[DFT (LDA)] ordered Sn₀.₅Ge₀.₅O₂ (Cmmm), bismuth substitutional on germanium, 1 out of 4: calculated widest gap near the Fermi level = 0.453 eV, calculated gap between filled and empty levels = 0.000 eV
[vdW-DF-cx] InGa₃Se₃S (P3m1), arsenic substitutional on selenium (site 1 of 3), 1 out of 12 (remark: doubtful: the moment doesn't fit the electron count, so bands are partly filled on this k-mesh): net spin moment of the cell = 0.555 μB, largest spin moment on one atom = 0.110 μB
[rSCAN] rhombohedral aluminum carbide, phosphorus substitutional on carbon (5-fold site), 1 out of 12 (remark: doubtful: it includes the strain energy of another functional's geometry): substitution energy = 2.11 eV
[DFT (PBEsol)] ScYO₃ (R3c), chlorine substitutional on oxygen, 16.7% Cl-doped: calculated widest gap near the Fermi level = 3.939 eV, calculated gap between filled and empty levels = 0.000 eV; vs lab value: ScYO3 (amorphous): band gap 6.0 eV (film)
[DFT (PBE)] YAlGe (Cmcm): density of states within about 0.2 eV of the Fermi level = 0.276 states/eV per atom
[DFT (PBE)] (112̄0) ordered Cd₀.₅Zn₀.₅Te surface (R3m), 6.8 Å thick film: surface energy = 0.22 J/m²
[PBE0@PBE] Sb4SSeTe4 (Cm), sheet, 1 layer (remark: doubtful): electron affinity = 4.21 eV
[r2SCAN+rVV10] NaFeF3 (Cmcm), (110) surface, 9.0 Å film (remark: doubtful: it includes the strain energy of another functional's geometry): surface energy = 0.70 J/m²
[PET-MAD-S 1.6 (machine-learned potential)] (010) ordered Hf₀.₅Ti₀.₅Si surface (Pmc2₁), 15.4 Å thick film: surface energy = 2.48 J/m²
[DFT (PBEsol)] (001) SnSi₂O₆ surface (C2/c), 10.2 Å thick film (remark: doubtful: it includes the strain energy of another functional's geometry): surface energy = 1.72 J/m²
[r2SCAN+D3(BJ)] rhombohedral bismuth selenide (R3̄m), nanosheet, 3-layer-thick film: hole mass (harmonic mean over directions) = 0.709 m_e
[DFT (PBE)] (101̄0) anti-CdI2-type dititanium oxide surface (P3̄m1), 7.7 Å thick film: surface energy = 2.59 J/m²
[r2SCAN+D3(BJ)] (100) ordered Hf₀.₅Zr₀.₅O₂ surface (Pmmn), 5.4 Å thick film: electron affinity = 1.88 eV
[DFT (PBEsol)] Mg₂HgZn₃S₆ (P3m1): lattice constant a = 3.907 Å, lattice constant c = 19.34 Å
[DFT (PBE)] tantalum pentoxide (Ta₂O₅) (Pbam): volume = 18.0 Å³ per atom; vs lab value: Ta2O5 (Pmmm): volume 12.73 Å³/atom (diffraction)
[revPBE] PdAu₂Ag (P2/m), magnesium substitutional on gold (next to 2 Ag, 6 Au and 4 Pd), 6.25% Mg-doped: density of states within about 0.4 eV of the Fermi level = 0.303 states/eV per atom
[DFT (PBE)] W2MoSi6 (C222), (001) surface, 13.2 Å film: work function = 4.25 eV
[DFT (PBE)] germanium (Ge) (Ia3̄), (110)-oriented surface, 9.7 Å thick hydrogen-passivated film (remark: doubtful: it includes the strain energy of another functional's geometry): surface energy relative to the bulk and H2 molecules = 0.446 J/m²
[DFT (PBEsol)] ZrMoP (P6̄2m): lattice constant a = 6.889 Å, lattice constant c = 3.417 Å, density = 7.737 g/cm³, mean distance to the nearest neighbour = 2.566 Å, shortest distance between two atoms = 2.434 Å
[r2SCAN+D3(BJ)] Te5Se (C2): formation energy = 0.00 eV per atom
[SevenNet-l3i5 (machine-learned potential)] magnesium oxide (MgO) (I4/mmm), nitrogen substitutional on oxygen, -1.2% (001) epitaxial strain, dopant fraction 1/16: substitution energy = 5.56 eV
[PBEsol+D3(BJ)] LiO₄I (I4₁/a), nanosheet, 2-layer-thick film: calculated band gap = 2.17 eV
[revPBE] ordered In₀.₅Ga₀.₅Sb (Cm) (remark: doubtful: it includes the strain energy of another functional's geometry): formation energy = -0.12 eV per atom
[DFT (LDA)] (0001) ScSn₃ surface (P6₃/mmc), 5.6 Å thick film (remark: doubtful): density of states within about 0.2 eV of the Fermi level = 0.548 states/eV per atom
[DFT (PBEsol)] (100) HfZrTi₂O₈ surface (Imm2), 10.1 Å thick film: ionization energy = 7.12 eV
[DFT (PBEsol)] Ge₁₃Si (R3m), neutral missing germanium atom (site 10 of 13), simulation box of 42 atoms: calculated gap between filled and empty levels = 0.000 eV
[DFT (PBEsol)] TiTaNbC3 (P3m1), neutral N interstitial, 24-atom cell: largest shift of a host atom = 0.164 Å
[DFT (LDA)] (110) FeCu₃ surface (P4/mmm), 3.6 Å thick film: work function = 4.51 eV
[DFT (LDA)] (100) CaMnFeAs₂ surface (I4̄m2), 5.7 Å thick film: work function = 3.57 eV
[DFT (PBE)] (100) ordered Sn₀.₅Si₀.₅O₂ surface (Pmn2₁), 6.0 Å thick film (remark: doubtful: the cells may differ in a second way, such as a distortion that only some of them made, so their differences needn't come from the stated change): surface energy = 0.52 J/m²
[r2SCAN+D3(BJ)] BaGa₂Au₃ (P3̄m1) (remark: doubtful: it includes the strain energy of another functional's geometry): energy of mixing from BaGa5 and BaAu5 in the P6/mmm structure = -179.2 meV/atom
[hybrid DFT (HSE06)] gallium(II) sulfide (GaS), nanosheet: calculated band gap = 3.26 eV